When rhombohedral KZn₄P₃ in R-3m is calculated with r2SCAN, the bulk modulus K is 57 GPa.
We ran LDA on orthorhombic TaPd<sub>2</sub> in Immm and found that its net magnetic moment μ is 0.00 μ_B/atom.
When CsPaS3 in Pm-3m is calculated with HSE06, the calculated minimum vertical gap between the valence and conduction bands is 2.09 eV.
When AgCdIn2V3O12 in C2/c is calculated with r2SCAN, the atomic volume is 14.3 Å³/atom.
When tetragonal Sr<sub>2</sub>CoScPO<sub>3</sub> in P4/nmm is calculated with r2SCAN, the shear modulus G is 59 GPa and the elastic modulus is 149 GPa.
We ran r2SCAN+U on tetragonal NbCu<sub>3</sub>Bi<sub>10</sub> in I4/m and found that its net magnetic moment μ is 0.00 μ_B/atom.
We ran the study of a defect (r2SCAN+rVV10, along one configuration coordinate) on Sb<sub>Te</sub> in orthorhombic CdBeTe<sub>2</sub> in Pca2<sub>1</sub> and found that its Huang-Rhys factor of the defect is 7.5 and its room-temperature linewidth of the acceptor emission band is 0.26 eV.
When monoclinic Al<sub>8</sub>O<sub>7</sub>Cl<sub>8</sub> in P2<sub>1</sub>/m is calculated with r2SCAN+rVV10, the atomic volume is 15.2 Å³/atom.
We ran r2SCAN on a (0001) slab of rhombohedral Li<sub>3</sub>Mg<sub>2</sub>Ni<sub>2</sub> in R-3m (spin-paired calculation) and found that its surface formation energy is 0.80 J m⁻².
When the (001) surface of MgBe3SiN4 in P21/m is calculated with r2SCAN, the ionization potential (IP) is 4.71 eV.
We ran r2SCAN+rVV10 on monoclinic La<sub>4</sub>Pd<sub>2</sub>ThTe<sub>8</sub> in Pm and found that its net magnetic moment μ is 0.00 μ_B/atom.
We ran r2SCAN on rhombohedral AgPt<sub>3</sub>F<sub>18</sub> in R-3 (remark: the magnetic order is undecided) and found that its largest atom-resolved magnetic moment is 0.54 Bohr magnetons, its μ<sub>0M</sub> is 0.14 T, its absolute spin polarisation at the Fermi level is 100 % and its energy change from FM to the most stable non-FM ordering is 3 meV per magnetic atom.
We ran r2SCAN+rVV10 on Au2SiS3 in P-1 and found that its mass density is 5.79 g/cm³, its ΔE vs. competing phases is 55 meV per atom and its cohesive energy E<sub>c</sub> is 3.96 eV per atom.
When the (10-13) surface of Li6Zn2P in P-3m1 is calculated with r2SCAN, the surface formation energy is 0.76 J m⁻².
We ran r2SCAN on a (2-10) slab of triclinic Y<sub>8</sub>AgIn<sub>7</sub>O<sub>24</sub> in P-1 and found that its surface formation energy is 1.21 J m⁻².
When hexagonal MgB<sub>2</sub> is calculated with revTPSS, the atomic volume is 9.5 Å³/atom. Experimentally, it has a volume of 9.68 Å³/atom (diffraction).
When Ni7In4Ge3 in P6/m is calculated with r2SCAN, the shear modulus G is 46 GPa and the elastic modulus is 123 GPa.
We ran r2SCAN on a (011) slab of triclinic Fe<sub>3</sub>Al<sub>2</sub>Si<sub>3</sub> in P-1 (spin-paired calculation) and found that its surface formation energy is 2.11 J m⁻².
When orthorhombic Ca<sub>9</sub>YCu<sub>8</sub>O<sub>16</sub>Cl<sub>4</sub> in Cmmm is calculated with r2SCAN+rVV10, the formation energy per atom is -2.24 eV per atom.
When orthorhombic BaAcSiO<sub>3</sub>N in Pnma is calculated with r2SCAN, the shear modulus G is 50 GPa and the elastic modulus is 130 GPa.
We ran r2SCAN on orthorhombic Li<sub>2</sub>CdSiSe<sub>4</sub> in Pna2<sub>1</sub> and found that its atomic volume is 24.4 Å³/atom.
When Al on Be's site in Rb2BeSiO4 in F-43m is calculated with the study of a defect in HSE06 (on r2SCAN's structures), the HSE06 donor ionization energy is 0.45 eV, the HSE06 defect acceptor level above the VBM is 6.15 eV and the deepest defect energy level above the VBM or below the CBM, whichever is closer (DFT-HSE06) is 0.45 eV.
When a (10-11) slab of rhombohedral TlMg<sub>6</sub>Zn<sub>7</sub>Te<sub>7</sub>Se<sub>7</sub> in R3 is calculated with r2SCAN (remark: may be polar), the surface formation energy is 0.50 J m⁻².
We ran r2SCAN on the (111) surface of Ni12Ga4B in Im-3m and found that its r2SCAN molecular adsorption energy of H<sub>2</sub>O is -0.53 eV.